Simulation summary

When Cu2CdSnS4 (I-42m) is measured, a = 5.59 Å and the density is 4.77 g/cm³ (tetragonal, calculated from X-ray cell). According to r2SCAN, stannite Cu2CdSnS4 in I-42m has a lattice parameter along the a axis of 5.582 Å, a c-axis length of 10.88 Å, a ρ_calc of 4.765 g/cm³, a mean NN distance of 2.356 Å, a minimum first-shell distance around Cd of 2.544 Å and a longest Cd–X distance (X = first-shell neighbor) of 2.544 Å.

According to r2SCAN, BaSrPBr in R3m, no. 160 has a lattice parameter along the a axis of 4.578 Å, a c-axis length of 22.96 Å, a ρ_calc of 4.015 g/cm³, a mean NN distance of 3.154 Å and an avg. distance from P to its 6 NNs of 3.096 Å.

At the r2SCAN level, Ca₆HfS₈ in Fm3̄m, no. 225 shows a lattice parameter along the a axis of 11.30 Å, a ρ_calc of 3.111 g/cm³, a mean NN distance of 2.710 Å and an avg. distance from S to its 5 NNs of 2.794 Å.

According to r2SCAN, Cu₂HgGeS₂Se₂ in C2, no. 5 has a lattice parameter along the a axis of 12.11 Å, a unit-cell parameter b of 5.641 Å, a c-axis length of 5.654 Å, a ρ_calc of 6.011 g/cm³, a mean NN distance of 2.341 Å and a β angle of the conventional unit cell of 117.1 deg.

According to r2SCAN, LaYCu2S4 in P-3m1 (+1.5% biaxial strain in the (11-20) plane) has a lattice parameter along the a axis of 4.283 Å, a c-axis length of 14.28 Å, a ρ_calc of 3.594 g/cm³, a mean NN distance of 2.307 Å, a minimum first-shell distance around Y of 2.794 Å and a longest Y–X distance (X = first-shell neighbor) of 2.822 Å.

According to r2SCAN, Cd₄SnSe₅ in I4/mmm, no. 139 has a lattice parameter along the a axis of 4.066 Å, a c-axis length of 28.74 Å, a ρ_calc of 6.734 g/cm³, a mean NN distance of 2.831 Å, a minimum first-shell distance around Sn of 2.875 Å and a longest Sn–X distance (X = first-shell neighbor) of 2.937 Å.

According to r2SCAN, calcium metatantalate (CaTa₂O₆) in C2/m, no. 12 has a lattice parameter along the a axis of 9.977 Å, a unit-cell parameter b of 3.817 Å, a c-axis length of 7.241 Å, a ρ_calc of 6.680 g/cm³, a mean NN distance of 1.923 Å and a β angle of the conventional unit cell of 116.1 deg.

In the lab, C (hexagonal, P63/mmc) at ambient pressure shows a density of 2.26 g/cm³ (293 K). In the lab, C (rhombohedral graphite, R-3m) at ambient pressure shows a = 2.456, c = 10.044 Å. At the r2SCAN+rVV10 level, rhombohedral graphite (carbon) (pressurized to 1.5 GPa) shows a lattice parameter along the a axis of 2.454 Å, a c-axis length of 9.667 Å, a ρ_calc of 2.373 g/cm³, a mean NN distance of 1.417 Å, a minimum first-shell distance around C of 1.417 Å and a longest C–X distance (X = first-shell neighbor) of 1.417 Å.

At the r2SCAN level, Ni₃Ag₃Sn₂ in P6̄m2, no. 187 shows a lattice parameter along the a axis of 5.707 Å, a c-axis length of 4.437 Å, a ρ_calc of 9.778 g/cm³ and a mean NN distance of 2.706 Å.

At the r2SCAN+D3(BJ) level, TiMo₃S₂Se₆ in P3m1, no. 156 shows a lattice parameter along the a axis of 3.305 Å, a c-axis length of 25.52 Å, a ρ_calc of 6.010 g/cm³ and a mean NN distance of 2.491 Å.

According to r2SCAN, CaScCu₂Pb₂ in P3̄m1, no. 164 has a lattice parameter along the a axis of 4.503 Å, a c-axis length of 7.595 Å, a ρ_calc of 7.801 g/cm³, a mean NN distance of 2.808 Å, a minimum first-shell distance around Ca of 3.284 Å and a longest Ca–X distance (X = first-shell neighbor) of 3.797 Å.

According to HSE06, MgAlGaSnAs₄ in I4̄, no. 82 has a lattice parameter along the a axis of 5.855 Å, a c-axis length of 11.75 Å, a ρ_calc of 4.448 g/cm³, a mean NN distance of 2.510 Å, a minimum first-shell distance around Sn of 2.606 Å and a longest Sn–X distance (X = first-shell neighbor) of 2.606 Å.

According to r2SCAN, In₃GaAs₄ in P4̄m2, no. 115 has a lattice parameter along the a axis of 4.237 Å, a c-axis length of 12.03 Å, a ρ_calc of 5.490 g/cm³, a mean NN distance of 2.582 Å, a minimum first-shell distance around As of 2.504 Å and a longest As–X distance (X = first-shell neighbor) of 2.635 Å.

At the r2SCAN+rVV10 level, Sn₃TeSe₅ in R3, no. 146 ((0001) in-plane biaxial strain of -1.5%) shows a lattice parameter along the a axis of 6.612 Å, a c-axis length of 19.27 Å, a ρ_calc of 5.999 g/cm³, a mean NN distance of 2.718 Å, a minimum first-shell distance around Sn of 2.696 Å and a longest Sn–X distance (X = first-shell neighbor) of 2.885 Å.

At the r2SCAN level, GaAl₂P₂As in P3m1, no. 156 shows a lattice parameter along the a axis of 3.914 Å, a c-axis length of 9.582 Å, a ρ_calc of 3.404 g/cm³, a mean NN distance of 2.380 Å, a minimum first-shell distance around As of 2.418 Å and a longest As–X distance (X = first-shell neighbor) of 2.450 Å.

At the HSE06 level, CdZn3Se4 in P-4m2 (-1.5% biaxial strain in the (110) plane) shows a lattice parameter along the a axis of 4.103 Å, a c-axis length of 11.52 Å, a ρ_calc of 5.351 g/cm³, a mean NN distance of 2.488 Å, a minimum first-shell distance around Se of 2.466 Å and a longest Se–X distance (X = first-shell neighbor) of 2.624 Å.

According to r2SCAN, FrTlI₂ in R3̄m, no. 166 has a lattice parameter along the a axis of 5.267 Å, a c-axis length of 26.16 Å, a ρ_calc of 5.401 g/cm³, a mean NN distance of 3.666 Å and an avg. distance from I to its 6 NNs of 3.748 Å.

According to r2SCAN, BaCu2Al in R-3m has a lattice parameter along the a axis of 4.302 Å, a c-axis length of 17.20 Å, a ρ_calc of 5.267 g/cm³, a mean NN distance of 2.670 Å, a minimum first-shell distance around Al of 2.502 Å and a longest Al–X distance (X = first-shell neighbor) of 2.502 Å.

At the r2SCAN+D3(BJ) level, ZrP₂O₆F₂ in P3̄m1, no. 164 ((0001) in-plane biaxial strain of +2%) shows a lattice parameter along the a axis of 5.569 Å, a ρ_calc of 3.198 g/cm³, a mean NN distance of 1.572 Å, a minimum first-shell distance around O of 1.513 Å and a longest O–X distance (X = first-shell neighbor) of 1.513 Å.

In the lab, unstrained AlN (2H, P63mc) shows a = 3.11, c = 4.98 Å. In the lab, unstrained AlN (wurtzite, P63mc) shows a density of 3.2 g/cm³ (technical-grade ceramic, approximate guide value). At the r2SCAN level, wurtzite aluminum nitride (-0.5% uniaxial strain parallel to [0001]) shows a lattice parameter along the a axis of 3.110 Å, a c-axis length of 4.954 Å, a ρ_calc of 3.281 g/cm³, a mean NN distance of 1.887 Å, a minimum first-shell distance around N of 1.887 Å and a longest N–X distance (X = first-shell neighbor) of 1.896 Å.

At the r2SCAN level, MgZnSe2 in P-4m2 (at 4 GPa) shows a lattice parameter along the a axis of 4.011 Å, a c-axis length of 5.718 Å, a ρ_calc of 4.471 g/cm³, a mean NN distance of 2.444 Å, a minimum first-shell distance around Se of 2.424 Å and a longest Se–X distance (X = first-shell neighbor) of 2.502 Å.

According to r2SCAN, CsNaMoCl₆ in P312, no. 149 has a lattice parameter along the a axis of 6.830 Å, a c-axis length of 7.624 Å, a ρ_calc of 2.504 g/cm³, a mean NN distance of 2.559 Å, a minimum first-shell distance around Na of 2.786 Å and a longest Na–X distance (X = first-shell neighbor) of 2.786 Å.

At the r2SCAN+rVV10 level, silicon monoselenide (SiSe) in Cmc2₁, no. 36 shows a lattice parameter along the a axis of 3.506 Å, a unit-cell parameter b of 14.04 Å, a c-axis length of 3.965 Å, a ρ_calc of 3.642 g/cm³ and a mean NN distance of 2.302 Å.

According to r2SCAN, InGaAl₃N₅ in R3m, no. 160 ((0001) in-plane biaxial strain of -1.5%) has a lattice parameter along the a axis of 3.142 Å, a c-axis length of 39.72 Å, a ρ_calc of 4.923 g/cm³, a mean NN distance of 1.905 Å, a minimum first-shell distance around Ga of 1.943 Å and a longest Ga–X distance (X = first-shell neighbor) of 1.951 Å.